{"compound": "tetragonal GaAl2As3 (100) surface", "space_group": "#119", "system": "10.0 Å slab", "method": "PBE", "ionisation energy [eV]": 5.18}
{"compound": "monoclinic AlB3N3P (010) surface", "space_group": "#8", "system": "4.2 Å slab", "method": "PBEsol", "electron affinity χ [eV]": 4.66}
{"compound": "trigonal Ga2AlAs3 (11-20) surface", "space_group": "#156", "system": "4.1 Å slab", "method": "PBE", "computed band gap [eV]": 1.74}
{"compound": "triclinic InGaAs2", "space_group": "#1", "system": "neutral indium-on-gallium antisite defect (site 1 of 3), 24-atom supercell, elemental reference states", "method": "SCAN", "remark": "doubtful: it includes the strain energy of another functional's geometry", "defect formation energy [eV]": 0.18}
{"compound": "zinc-blende SiSn (110) surface", "system": "d_slab = 6.4 Å, hydrogen termination", "method": "LDA", "computed band gap [eV]": 1.49}
{"compound": "Cd2Zn2SeTe3", "space_group": "R3m", "method": "PBE", "min. optical phonon freq. at Γ (imag. as negative) [cm^-1]": 28.21}
{"compound": "InCu7O4", "space_group": "C2/m", "method": "PBEsol", "a-axis length [Å]": 6.283, "cell parameter along the b axis [Å]": 5.911, "lattice constant c [Å]": 9.131}
{"compound": "trigonal GaAlNP (11-20) surface", "space_group": "#156", "system": "5.3 Å slab", "method": "HSE06", "electron affinity χ [eV]": 3.97}
{"compound": "monoclinic In17RuP12As6", "space_group": "#8", "method": "PBEsol", "a-axis length [Å]": 15.46, "cell parameter along the b axis [Å]": 12.54, "lattice constant c [Å]": 9.958}
{"compound": "RhCo", "space_group": "R-3m", "system": "(11-20) surface, 6.6 Å film", "method": "PET-OMat-S (machine-learned potential)", "E_surf [J/m2]": 2.25}
{"compound": "Cu2InGaW4O16", "space_group": "C2", "method": "MS2", "remark": "doubtful: it includes the strain energy of another functional's geometry", "E_mix (ref. CuInW2O8 and CuGaW2O8, both C2/c) [meV atom⁻¹]": 6.315}
{"compound": "monoclinic Ni2GeSi (100) surface", "space_group": "#4", "system": "13.7 Å slab", "method": "LDA", "near-Fermi-level density of states (DOS, window half-width ≈ 0.2 eV) [states/eV per atom]": 0.409}
{"compound": "r-boron nitride", "space_group": "#160", "system": "freestanding sheet, 4 monolayers", "method": "vdW-DF2", "computed direct gap E_g,dir [eV]": 4.350, "experimental value": "BN (hexagonal layered, P63/mmc): smallest direct gap = 6.36 eV (film, 300 K, photocurrent excitation spectroscopy)"}
{"compound": "monoclinic Al4Ga2NP2As3", "space_group": "#8", "method": "PBE", "remark": "doubtful: it includes the strain energy of another functional's geometry", "formation energy from the elements [eV/atom]": -0.42}
{"compound": "TiIrO4", "space_group": "Cmmm", "system": "(100) surface, 12.8 Å film", "method": "vdW-DF-cx", "computed band gap [eV]": 0.00}
{"compound": "trigonal FeCo4Ni", "space_group": "#156", "system": "+1% biaxial strain in the (0001) plane", "method": "PBEsol", "a-axis length [Å]": 2.490, "lattice constant c [Å]": 11.92}
{"compound": "trigonal Al7InN8", "space_group": "#156", "method": "LDA", "remark": "doubtful: it includes the strain energy of another functional's geometry", "formation energy from the elements [eV/atom]": -1.54}
{"compound": "trigonal NbMo2CN2", "space_group": "#156", "system": "neutral interstitial hydrogen, 24-atom supercell, elemental reference states", "method": "LDA", "remark": "doubtful: it includes the strain energy of another functional's geometry", "defect formation energy [eV]": 0.31}
{"compound": "WMo6", "space_group": "C2/m", "system": "(001) surface, 10.4 Å film", "method": "PET-OMAD-S (machine-learned potential)", "E_surf [J/m2]": 3.30}
{"compound": "monoclinic Ge5SiAsP5", "space_group": "#8", "system": "freestanding sheet, 1-layer slab", "method": "PBE+D3(BJ)", "cleavage energy E_cl [J/m2]": 0.48}
{"compound": "rhombohedral Sb2Se2Te", "space_group": "#166", "system": "freestanding sheet, 2 monolayers", "method": "HSE03", "computed band gap [eV]": 0.64}
{"compound": "beta-tungsten monoboride", "system": "neutral missing tungsten atom, in the tungsten-rich limit, using a cell of 28 atoms", "method": "r²SCAN", "remark": "doubtful: it includes the strain energy of another functional's geometry", "defect formation energy [eV]": 1.11}
{"compound": "stage-1 LiC6", "system": "copper atom occupying a lithium lattice site, -3% (0001) epitaxial strain, dopant fraction 1/6", "method": "PBEsol", "remark": "doubtful", "lattice constant c [Å]": 4.061}
{"compound": "L21 Ni2MnSn", "method": "PBE", "a-axis length [Å]": 6.050, "density [g/cm3]": 8.727, "⟨d_NN⟩ [Å]": 2.620, "shortest interatomic distance d_min [Å]": 2.620, "experimental value": "a = 6.046 Å (X-ray diffraction at room temperature)"}